DFT results

- Ge1 S2 (P42/nmc, no. 137): r²SCAN+D3(BJ) unit-cell edge length a 3.474 angstrom, lattice constant c 10.98 angstrom; vs experimental value: a = 3.469, c = 10.975 Å (powder, Rietveld refinement)
- Ga1 Rh1 Ru1 Ta1 (I-4m2, no. 119): DFT-r2SCAN unit-cell edge length a 4.151 angstrom, lattice constant c 6.813 angstrom
- Au3 Ti1 Zn2 (P4/mmm, no. 123), Cu-for-Zn substitution (Cu(Zn)), 1-in-8 replacement: DFT-r2SCAN unit-cell edge length a 3.075 angstrom, lattice constant c 10.14 angstrom, doped-site bond distance d_avg, averaged over the 14 nearest neighbours 2.903 angstrom, relative variation of the volume per atom -0.654 %
- Fe4 Ga1 V3 (Pmmm, no. 47): DFT-r2SCAN (remark: doubtful) unit-cell edge length a 2.991 angstrom, unit-cell parameter b 4.124 angstrom, lattice constant c 8.201 angstrom, D_calc 7.319 g/cm3, mean nearest-neighbour (NN) spacing 2.516 angstrom, avg. distance from V to its 8 NNs 2.537 angstrom
- Sn2Si5C6Ge (R3m), B substituting for C (site 4 of 6), 1 in 18: DFT-r2SCAN unit-cell edge length a 3.315 angstrom, lattice constant c 58.63 angstrom, doped-site bond distance d_avg, averaged over the 4 nearest neighbours 2.071 angstrom, relative variation of the volume per atom 1.093 %
- Ge1 Sc3 Te2 (C2/c, no. 15), Si-for-Ge substitution (Si(Ge)), 1-in-6 replacement: DFT-r2SCAN unit-cell edge length a 7.145 angstrom, unit-cell parameter b 12.19 angstrom, lattice constant c 7.035 angstrom, doped-site bond distance d_avg, averaged over the 6 nearest neighbours 2.731 angstrom, relative variation of the volume per atom -0.077 %
- Ti5Se4 (I4/m), Li substituting for Ti (12-fold site), 10% Li: DFT-r2SCAN unit-cell edge length a 9.608 angstrom, lattice constant c 3.544 angstrom, doped-site bond distance d_avg, averaged over the 12 nearest neighbours 2.787 angstrom, relative variation of the volume per atom -0.127 %
- Ir2CoPt (P4mm), Pd substituting for Co, 1 in 8: DFT-PBEsol unit-cell edge length a 2.695 angstrom, lattice constant c 7.476 angstrom, doped-site bond distance d_avg, averaged over the 12 nearest neighbours 2.681 angstrom, relative variation of the volume per atom 1.092 %
- Cu1 Pd3 Zn1 (Cmcm, no. 63): DFT-r2SCAN unit-cell edge length a 4.097 angstrom, unit-cell parameter b 16.48 angstrom, lattice constant c 4.100 angstrom, D_calc 10.75 g/cm3, mean nearest-neighbour (NN) spacing 2.581 angstrom, minimum interatomic distance 2.574 angstrom
- Ge2 Ni2 Pd1 Pt1 (P21/m, no. 11): DFT-r2SCAN unit-cell edge length a 6.186 angstrom, unit-cell parameter b 3.635 angstrom, lattice constant c 7.228 angstrom, D_calc 11.53 g/cm3, mean nearest-neighbour (NN) spacing 2.388 angstrom, β (conventional cell) 90.03 deg
- Ag1 Cr1 Ti2 (P4/mmm, no. 123), Fe-for-Cr substitution (Fe(Cr)), with 25% iron: DFT-r2SCAN unit-cell edge length a 3.003 angstrom, lattice constant c 6.813 angstrom, doped-site bond distance d_avg, averaged over the 8 nearest neighbours 2.546 angstrom, relative variation of the volume per atom -0.459 %
- Al7 As4 Ga1 P4 (Cm, no. 8), Pb-for-Al substitution (Pb(Al)) (site 3 of 7), with 7.14% lead: DFT-r2SCAN unit-cell edge length a 17.35 angstrom, unit-cell parameter b 3.985 angstrom, lattice constant c 13.18 angstrom, doped-site bond distance d_avg, averaged over the 4 nearest neighbours 2.704 angstrom, relative variation of the volume per atom 2.651 %